Simulation summary

Within rVV10, TaIr2B4 [Immm] (on the lattice of TaCo2B4) is found to have a density of states N(E) averaged over approximately E_F ± 0.2 eV of 0.159 states/eV per atom.
tetragonal Nb3TaSe2 [No. 99] (ε_biax = +3% in the (001) plane) was studied in TPSS, where its density of states N(E) averaged over approximately E_F ± 0.2 eV equals 0.555 states/eV per atom.
Within r2SCAN meta-GGA, CoPtSi [F-43m] is found to have a density of states N(E) averaged over approximately E_F ± 0.2 eV of 0.441 states/eV per atom, an average v_F of 6.605 10⁵ m/s, a Hill shear modulus of 83.01 GPa, a Young's modulus E in the Hill approximation of 221.3 GPa, a stiffness matrix element C11 of 384.0 GPa and a stiffness matrix element C12 of 139.8 GPa.
tetragonal SnCuNi [No. 139] (keeping the AgCuSn lattice) was studied in r2SCAN meta-GGA, where its density of states N(E) averaged over approximately E_F ± 0.2 eV equals 0.669 states/eV per atom.
Within MVS, rhombohedral Sn4Au2Pd [No. 166] (uniaxial [0001] strain of +3%) is found to have a density of states N(E) averaged over approximately E_F ± 0.2 eV of 0.380 states/eV per atom.
ScFeO3 [R-3c] was studied in vdW-DF-cx, where its density of states N(E) averaged over approximately E_F ± 0.2 eV equals 0.545 states/eV per atom, its spin polarisation in the vicinity of the Fermi level equals -98.31 % and its largest local magnetic moment (spin contribution) equals 0.873 μ_B. Experiment gives ScFeO3 (R3c) an ordered moment of 3.71 μB (for Fe, roughly, at 5 K).
trigonal CSi3 [No. 164] was studied in HSE06 hybrid DFT, where its density of states N(E) averaged over approximately E_F ± 0.2 eV equals 0.124 states/eV per atom.
Within HSE06 hybrid DFT, MgRh3In2 [P-3m1] is found to have a density of states N(E) averaged over approximately E_F ± 0.2 eV of 0.206 states/eV per atom.
PdAg [P-6m2] was studied in BEEF-vdW, where its density of states N(E) averaged over approximately E_F ± 0.2 eV equals 0.498 states/eV per atom, its average v_F equals 6.269 10⁵ m/s, its orientationally averaged unscreened plasma frequency equals 5.932 eV, its Drude ħω_p (ab-plane component) equals 6.065 eV, its c-axis unscreened plasma energy equals 5.657 eV and its ρ_0λ averaged over transport directions equals 9.885 10⁻¹⁶ Ω m².
A15 Cr3Ge (ε_biax = -1.5% in the (111) plane) was studied in r2SCAN meta-GGA, where its density of states N(E) averaged over approximately E_F ± 0.2 eV equals 0.720 states/eV per atom, its E(ε) − E(0) equals 8.049 meV/atom and its ⟨σ_∥⟩ (tension positive) equals -7.518 GPa.
Within PBEsol+SOC, Mn2InSn [P4/mmm] (remark: not the ground state) is found to have a density of states N(E) averaged over approximately E_F ± 0.2 eV of 0.706 states/eV per atom, a largest local magnetic moment (spin contribution) of 2.953 μ_B and a largest orbital moment magnitude on any atom of 0.032 μ_B.
Within DFT-LDA, tetragonal InPd3Pt4 [No. 139] (keeping the Pt4Pd3Al lattice) is found to have a density of states N(E) averaged over approximately E_F ± 0.2 eV of 1.213 states/eV per atom.
tetragonal SnGaPt4 [No. 123] was studied in MS-PBEl (remark: doubtful), where its density of states N(E) averaged over approximately E_F ± 0.2 eV equals 0.343 states/eV per atom.
monoclinic MnNbTe4 [No. 10] (keeping the IrMnTe4 lattice) was studied in N12, where its density of states N(E) averaged over approximately E_F ± 0.2 eV equals 0.827 states/eV per atom, its spin polarisation in the vicinity of the Fermi level equals -13.30 % and its largest local magnetic moment (spin contribution) equals 3.134 μ_B.
Within OFR2, rhombohedral PtPdF6 [No. 148] (uniaxial [0001] strain of +1%) is found to have a density of states N(E) averaged over approximately E_F ± 0.2 eV of 1.066 states/eV per atom.
tetragonal NiIrMo2 [No. 123] was studied in SCAN, where its density of states N(E) averaged over approximately E_F ± 0.2 eV equals 0.595 states/eV per atom and its average v_F equals 4.696 10⁵ m/s.
Within TM, orthorhombic TaZrAg [No. 67] is found to have a density of states N(E) averaged over approximately E_F ± 0.2 eV of 0.965 states/eV per atom.
hexagonal Hf2MgC [No. 194] (keeping the MgTi2C lattice) was studied in DFT (PBEsol), where its density of states N(E) averaged over approximately E_F ± 0.2 eV equals 0.747 states/eV per atom.
tetragonal Ga2CaSr3 [No. 123] was studied in BEEF-vdW, where its density of states N(E) averaged over approximately E_F ± 0.2 eV equals 0.811 states/eV per atom.
orthorhombic Ag2B [No. 58] (keeping the Pt2B lattice) was studied in r²SCAN+SOC, where its density of states N(E) averaged over approximately E_F ± 0.2 eV equals 0.455 states/eV per atom.
tetragonal SnPb2SrO [No. 123] was studied in WC (remark: doubtful), where its density of states N(E) averaged over approximately E_F ± 0.2 eV equals 0.222 states/eV per atom.
Within r2SCAN meta-GGA, Pd2AuIn [P4/mmm] is found to have a density of states N(E) averaged over approximately E_F ± 0.2 eV of 0.173 states/eV per atom, an orientationally averaged unscreened plasma frequency of 4.003 eV, a Drude ħω_p (ab-plane component) of 3.641 eV, a c-axis unscreened plasma energy of 4.644 eV, a ρ_0λ averaged over transport directions of 24.40 10⁻¹⁶ Ω m² and an in-plane ρλ product of 28.27 10⁻¹⁶ Ω m².
Within AM05, tetragonal NiCaGeSi2 [No. 107] is found to have a density of states N(E) averaged over approximately E_F ± 0.2 eV of 0.284 states/eV per atom.
Within HSE06 hybrid DFT, CrSnO2 [P63/mmc] (+1.5% biaxial strain in the (11-20) plane) is found to have a density of states N(E) averaged over approximately E_F ± 0.2 eV of 0.084 states/eV per atom, a spin polarisation in the vicinity of the Fermi level of -0.53 %, a largest local magnetic moment (spin contribution) of 2.669 μ_B, an E(ε) − E(0) of 5.410 meV/atom and a ⟨σ_∥⟩ (tension positive) of 4.694 GPa.